crystal & symmetry & case & functional & V/N [A^3/atom] & lab value \\
\hline
CsK2Sb & Fm-3m & -3% biaxial strain in the (001) plane & AM05 & 39.3 & - \\
rocksalt SnTe & Fm-3m, cubic & -2.25% uniaxial strain along [001] & GGA-PBEsol & 30.3 & unstrained SnTe (Fm-3m): volume 31.55 Å³/atom (diffraction) \\
Ga2AlP2As & Imm2 & +2% biaxial strain in the (010) plane & GFN1-xTB (tight binding) & 23.0 & - \\
Mo2Ru3Ni & P-6m2, hexagonal & - & LDA & 13.4 & - \\